YVO4 (I41/amd) by Boltzmann equation in r2SCAN+rVV10 → share of the lattice thermal conductivity that is tunnelling between modes at 300 K by the Boltzmann equation in r2SCAN 4.79 %, ratio of the best direction's lattice thermal conductivity to the worst's at 300 K by the Boltzmann equation in r2SCAN 1.30, lattice thermal conductivity in r2SCAN with dispersion forces at 300 K in the worst direction 8.32 W/(m K), mean width of the phonons, as a share of their frequency, at 300 K by the Boltzmann equation in r2SCAN 1.99 %, mean lattice thermal conductivity at 300 K by the Boltzmann equation in r2SCAN 9.14 W/(m K) [measured: thermal conductivity 12.1 W/(m K) (along c, 295 K, quasi-one-dimensional flash method)]
AgIn3As2Te2 (P-4m2) by Boltzmann equation in r2SCAN+rVV10 → share of the lattice thermal conductivity that is tunnelling between modes at 300 K by the Boltzmann equation in r2SCAN 4.00 %, mean width of the phonons, as a share of their frequency, in r2SCAN with dispersion forces at 300 K 3.5 %
CsLuS2 (P6_3/mmc) by Boltzmann equation in r2SCAN → share of the lattice thermal conductivity that is tunnelling between modes at 300 K by the Boltzmann equation in r2SCAN 1.93 %, ratio of the best direction's lattice thermal conductivity to the worst's at 300 K by the Boltzmann equation in r2SCAN 1.85, lattice thermal conductivity in r2SCAN at 300 K in the worst direction 2.46 W/(m K), mean width of the phonons, as a share of their frequency, at 300 K by the Boltzmann equation in r2SCAN 1.80 %, mean lattice thermal conductivity at 300 K by the Boltzmann equation in r2SCAN 3.85 W/(m K)
chalcopyrite MgSiP2 by Boltzmann equation in r2SCAN → share of the lattice thermal conductivity that is tunnelling between modes at 300 K by the Boltzmann equation in r2SCAN 0.85 %, ratio of the best direction's lattice thermal conductivity to the worst's at 300 K by the Boltzmann equation in r2SCAN 1.02, lattice thermal conductivity in its worst direction at 300 K by the Boltzmann equation in r2SCAN 26.06 W/(m K), mean width of the phonons, as a share of their frequency, at 300 K by the Boltzmann equation in r2SCAN 0.58 %, mean lattice thermal conductivity at 300 K by the Boltzmann equation in r2SCAN 26.46 W/(m K)
CuZn2AlTe4 (I-42m) by Boltzmann equation in r2SCAN → share of the lattice thermal conductivity that is tunnelling between modes at 300 K by the Boltzmann equation in r2SCAN 0.90 %, ratio of the best direction's lattice thermal conductivity to the worst's at 300 K by the Boltzmann equation in r2SCAN 1.01, lattice thermal conductivity in its worst direction at 300 K by the Boltzmann equation in r2SCAN 11.20 W/(m K), mean width of the phonons, as a share of their frequency, at 300 K by the Boltzmann equation in r2SCAN 1.03 %, mean lattice thermal conductivity at 300 K by the Boltzmann equation in r2SCAN 11.28 W/(m K), mean lattice thermal conductivity in r2SCAN at 300 K in grains of 20 nm 2.16 W/(m K)
InVO4 (Cmcm) by Boltzmann equation in r2SCAN → share of the lattice thermal conductivity that is tunnelling between modes at 300 K by the Boltzmann equation in r2SCAN 1.79 %, ratio of the best direction's lattice thermal conductivity to the worst's at 300 K by the Boltzmann equation in r2SCAN 1.61, lattice thermal conductivity in r2SCAN at 300 K in the worst direction 9.30 W/(m K), mean width of the phonons, as a share of their frequency, at 300 K by the Boltzmann equation in r2SCAN 1.53 %, mean lattice thermal conductivity at 300 K by the Boltzmann equation in r2SCAN 11.87 W/(m K)
Bi3ScS6 (R-3) by Boltzmann equation in r2SCAN → share of the lattice thermal conductivity that is tunnelling between modes at 300 K by the Boltzmann equation in r2SCAN 28.36 %, ratio of the best direction's lattice thermal conductivity to the worst's at 300 K by the Boltzmann equation in r2SCAN 1.11, lattice thermal conductivity in its worst direction at 300 K by the Boltzmann equation in r2SCAN 1.08 W/(m K), mean width of the phonons, as a share of their frequency, at 300 K by the Boltzmann equation in r2SCAN 5.99 %, mean lattice thermal conductivity at 300 K by the Boltzmann equation in r2SCAN 1.16 W/(m K)
Sn2MoO6 (P4_2/mnm) by Boltzmann equation in r2SCAN → share of the lattice thermal conductivity that is tunnelling between modes at 300 K by the Boltzmann equation in r2SCAN 3.64 %, mean width of the phonons, as a share of their frequency, at 300 K by the Boltzmann equation in r2SCAN 1.33 %
La3GaO6 (Cmc2_1) by Boltzmann equation in r2SCAN → share of the lattice thermal conductivity that is tunnelling between modes at 300 K by the Boltzmann equation in r2SCAN 11.50 %, ratio of the best direction's lattice thermal conductivity to the worst's at 300 K by the Boltzmann equation in r2SCAN 1.66, lattice thermal conductivity in its worst direction at 300 K by the Boltzmann equation in r2SCAN 2.52 W/(m K), mean width of the phonons, as a share of their frequency, at 300 K by the Boltzmann equation in r2SCAN 2.58 %, mean lattice thermal conductivity at 300 K by the Boltzmann equation in r2SCAN 3.22 W/(m K), mean lattice thermal conductivity in r2SCAN at 300 K in grains of 20 nm 1.46 W/(m K)
AlS (R3m) by Boltzmann equation in r2SCAN+D4 → share of the lattice thermal conductivity that is tunnelling between modes at 300 K by the Boltzmann equation in r2SCAN 0.11 %, mean lattice thermal conductivity in r2SCAN with dispersion forces at 300 K 42.1 W/(m K), mean width of the phonons, as a share of their frequency, at 300 K by the Boltzmann equation in r2SCAN 0.57 %, lattice thermal conductivity in its worst direction at 300 K by the Boltzmann equation in r2SCAN 2.33 W/(m K), ratio of the best direction's lattice thermal conductivity to the worst's at 300 K by the Boltzmann equation in r2SCAN 26.58
Ga4GeSb2Te (I-42m) by Boltzmann equation in r2SCAN → share of the lattice thermal conductivity that is tunnelling between modes at 300 K by the Boltzmann equation in r2SCAN 0.77 %, ratio of the best direction's lattice thermal conductivity to the worst's at 300 K by the Boltzmann equation in r2SCAN 1.08, lattice thermal conductivity in its worst direction at 300 K by the Boltzmann equation in r2SCAN 12.40 W/(m K), mean width of the phonons, as a share of their frequency, at 300 K by the Boltzmann equation in r2SCAN 0.72 %, mean lattice thermal conductivity at 300 K by the Boltzmann equation in r2SCAN 13.07 W/(m K)
Ga4SnSb2Te (I-42m) by Boltzmann equation in r2SCAN+rVV10 → share of the lattice thermal conductivity that is tunnelling between modes at 300 K by the Boltzmann equation in r2SCAN 1.04 %, ratio of the best direction's lattice thermal conductivity to the worst's at 300 K by the Boltzmann equation in r2SCAN 1.12, lattice thermal conductivity in its worst direction at 300 K by the Boltzmann equation in r2SCAN 13.39 W/(m K), mean width of the phonons, as a share of their frequency, at 300 K by the Boltzmann equation in r2SCAN 0.74 %, mean lattice thermal conductivity at 300 K by the Boltzmann equation in r2SCAN 14.43 W/(m K), mean lattice thermal conductivity in r2SCAN with dispersion forces at 300 K in grains of 20 nm 2.833 W/(m K)